Computed values

According to DFT-r2SCAN, CaSnSeTe in Pmm2 has an E_f of -1.2 eV per atom.

According to HSE12s, NbTi2RuN4 in P3m1 has a calculated energy gap of 0.0 eV.

According to HISS, ZrTa7 in P4/mmm has a calculated energy gap of 0.0 eV.

At the r²SCAN0 level, In5Ga2Sb7 in I-4m2 shows a calculated energy gap of 1.0 eV.

According to LAK, BAl3P3Sb in Pmm2 (remark: doubtful: the gap is so narrow that the bands may be crossed or inverted) has a calculated minimum direct band gap of 0.280 eV.

According to PET-OMat-S (machine-learned potential), Ca2MgNSb in P4/mmm has a c44 of 60.13 GPa, a ν (Hill average) of 0.185, a vL (polycrystal) of 5.694 km/s, a polycrystalline shear wave velocity of 3.538 km/s and a θD^el of 420.7 K.

Experiment gives In2Te5 (C2/c) a volume of 35.19 Å³/atom (diffraction). At the r²SCAN+D3(BJ) level, In2Te5(I) in Cc shows a V/N of 35 Å^3/atom.

As measured, Y2C (R-3m) has a volume of 22.71 Å³/atom (diffraction). According to PET-OMat-S (machine-learned potential), Y2C electride has a V/N of 23 Å^3/atom.